## MgZnTe2 (Pmn21), (100) surface, 6.7 Å film
PBE results
average nearest-neighbor distance: 2.661 Å
vertical distance between the film's topmost and bottommost nuclei: 4.919 Å
minimum nearest-neighbour distance: 2.587 Å

## TiRu2Cu (P4/mmm), (110) surface, 4.3 Å film
PBE results
remark: doubtful: it includes the strain energy of another functional's geometry
γ_surf: 1.97 J/m²

## PdNiGeSi (100) (Pmn21), film thickness 8.4 Å
PET-OMat-S (machine-learned potential) results
γ_surf: 1.20 J/m²

## MnFeCl4 (C2/m), 2D slab, 1 layer thick
LDA results
calculated electronic band gap: 0.00 eV

## rock-salt lanthanum monotelluride (110), film thickness 13.6 Å
rVV10 results
work function Φ: 3.02 eV

## Sr2Ca2SiGe (Pmn21), Y(Ca) center (next to 1 Ge and 3 Si), 1/8 substitution
AM05 results
remark: doubtful: it includes the strain energy of another functional's geometry
substitution energy: 0.22 eV

## MgZnO2 (P3m1), V(O)× center (site 5 of 6), pure-element reservoirs, 48-atom supercell
PBEsol results
ΔEf: 3.81 eV

## LaIn3 (111) (Pm-3m), film thickness 5.4 Å
PBEsol results
DOS within ~0.2 eV of EF: 0.534 states/eV per atom

## CdZn (P-6m2), (11-20) surface, 10.2 Å film
PBEsol results
remark: doubtful: it includes the strain energy of another functional's geometry
γ_surf: 0.64 J/m²

## Na2TaNbS6 (R3)
PBE results
remark: doubtful: the cell is unstable against strain in DFT
C11: 85.27 GPa
C12: 46.34 GPa
C13: 31.00 GPa
C33: 59.47 GPa
C44: -0.85 GPa

## WMoSe4 (Pmmn), Bi(Se) center (next to 2 Mo and 1 W), 6.25% Bi-doped
r2SCAN+rVV10 results
cell spin magnetic moment: 0.997 μB
maximum local spin moment: 0.184 μB

## GeSiO4 (110) (I41md), film thickness 8.6 Å
RPBE results
γ_surf: 0.63 J/m²

## GeC2Si7 (Cm)
PET-OMAD-S (machine-learned potential) results
speed of sound (longitudinal, polycrystalline): 8.172 km s⁻¹
shear sound speed (polycrystalline): 4.694 km s⁻¹
Debye temperature from elastic constants: 619.5 K

## hcp metallic rhodium (11-20), film thickness 6.8 Å
PBEsol results
DOS within ~0.2 eV of EF: 2.004 states/eV per atom

## rock-salt indium(III) nitride (001) (Fm-3m), film thickness 16.3 Å
PBE results
DOS within ~0.2 eV of EF: 0.044 states/eV per atom

## KLaFeTaO6 (P4mm), V(O)× center (site 2 of 4), cell size N_atoms = 30
HSE06 results
remark: not the ground state
cell spin magnetic moment: 11.04 μB
maximum local spin moment: 3.378 μB

## CrMnO4 (Cmmm)
r²SCAN results
DOS within ~0.4 eV of EF: 0.236 states/eV per atom
spin polarization ratio near the Fermi energy: -93.05 %
maximum local spin moment: 2.329 μB

## ZrTiO4 (zirconium titanate) (C2/m), (110) face, film thickness 10.9 Å
PW91 results
ionization energy: 7.04 eV

## LiAlS2 (P3m1), neutral Li vacancy, 36-atom cell, from the pure elements
PBE results
ΔEf: 3.24 eV

## CuO (copper(II) oxide) (P42/mmc), (101) face, film thickness 7.6 Å
PBEsol results
DOS within ~0.2 eV of EF: 0.692 states/eV per atom

## WB4 (tungsten tetraboride) (Immm), C(B) center, doped at 1 in 32, biaxially strained by +1.5% in the (001) plane
PBEsol results
substitution energy: 2.03 eV

## LuTaO4 (P2/c)
PET-MAD-S 1.6 (machine-learned potential) results
mean atomic volume: 11.8 Å^3/atom
measured: volume 11.92 Å³/atom (diffraction)

## Ti3Ta3Ru4Cu2 (P-3m1), neutral Ru vacancy (8-fold site), 36-atom cell, from the pure elements
PET-OMat-S (machine-learned potential) results
ΔEf: 2.22 eV

## MnTe2 (Pa-3)
PBE results
magnetization M: 1.04 μB per atom

## ScCuS2 (P3m1), V(S)× center (3-fold site), pure-element reservoirs, 36-atom supercell
PBEsol results
remark: doubtful: it includes the strain energy of another functional's geometry
ΔEf: 3.41 eV

## BiGaO3 (R3c), (11-20) surface, 8.3 Å film
PBEsol results
CBM depth below vacuum: 4.16 eV

## zinc-blende AlP (F-43m)
SCAN results
mean atomic volume: 20.5 Å^3/atom

## InGaO3 (R3c)
LDA results
calculated largest gap near EF: 1.918 eV
calculated gap between the highest occupied and lowest unoccupied levels: 1.918 eV
measured: InGaO3 (β-Ga2O3 type, C2/m): band gap 3.3 eV (approximate)

## MnZnSe2 (11-20) (P3m1), film thickness 8.1 Å
LDA results
magnetization M: 1.25 μB per atom

## TaAsBr (R3m), 2D slab, 2L
PBE+D3(BJ) results
DOS within ~0.2 eV of EF: 0.999 states/eV per atom

## In2GeSiO7 (Cm)
PBEsol results
mean atomic volume: 12.5 Å^3/atom

## orthorhombic OsB2 (Pmmn), C substituting for B, 6.25% C
r²SCAN results
unit-cell edge length a: 2.876 Å
unit-cell edge length b: 4.672 Å
unit-cell parameter c: 4.093 Å
mean dopant-site bond length (CN = 3): 1.804 Å
volumetric strain based on volume per atom: -0.326 %